trigonal SrPb₂Te₃ (space group P3̄m1) was studied in DFT (PBEsol), where its volume equals 34.4 Å³/atom.
trigonal ScNb₃C₂P₂ (space group P3m1) (+1% uniaxial strain along [1-100], other dimensions held) was studied in hybrid DFT (HSE06), where its theoretical band gap equals 0.00 eV.
Within RS-DDH, C6H7N3O3 (space group P21/c) is found to have a theoretical band gap of 5.79 eV.
Experimentally, TiO2 (anatase, I41/amd) has a hole mass of 0.8 m_e. brookite TiO₂ was studied in GFN1-xTB (tight binding), where its hole mass (harmonic mean over directions) equals 3.041 m_e.
Within GLLB-SC, monoclinic Zr₂PtS₄Se₂ (space group Cm) is found to have a theoretical smallest direct gap of 1.730 eV.
Experimentally, MnB2 (P6/mmm) has an ordered moment of 2.6 μB (powder, for Mn, neutron diffraction). AlB2-type MnB₂ was studied in MS-PBEl (remark: not the ground state), where its density of states within about 0.2 eV of the Fermi level equals 0.301 states/eV per atom, its mean Fermi velocity equals 5.039 10⁵ m/s, its spin polarisation near the Fermi level equals 8.19 % and its largest spin moment on one atom equals 1.963 μB.
Al2Ru (space group P4/mmm) was studied in OFR2, where its energy of formation equals -0.50 eV/atom.
In the lab, PdSe2 (Pbca) at ambient pressure shows a volume of 21.20 Å³/atom (diffraction). PdSe2 (space group Pa-3) (at 10 GPa) was studied in GAM, where its volume equals 19.7 Å³/atom.
TiNiSi2 (space group Pmn21) was studied in DFT-LDA, where its density of states within about 0.2 eV of the Fermi level equals 0.386 states/eV per atom.
Within PBE0, orthorhombic Ag₂SiSeTe₂ (space group Cmc2₁) (-0.8% biaxial strain in the (100) plane) is found to have a theoretical band gap of 1.85 eV.
Within SG4, Ba2Al3GaO8 (space group P3) is found to have a volume of 15.0 Å³/atom.
Within rev-vdW-DF2, monoclinic CoTeI (space group P2₁/m) is found to have a shear modulus (Hill average) of 18.76 GPa, a Young's modulus (Hill average) of 47.13 GPa and a Poisson's ratio (Hill average) of 0.256.
Sr2Bi2O7 (space group C2/m) was studied in hybrid DFT (HSE06), where its energy of formation equals -1.58 eV/atom.
Within DFT-LDA, tetragonal Ir₃Pt₂Al₅ (space group P4/mmm) (+2% biaxial strain in the (001) plane) is found to have a volume of 13.6 Å³/atom.
rhombohedral AgPd₂Sn₄ (space group R3̄m) was studied in DFT-LDA, where its energy of formation equals -0.31 eV/atom.
rhombohedral Sc₂Ir₃Pb₂ (space group R3m) was studied in DFT (r2SCAN), where its energy of formation equals -0.55 eV/atom.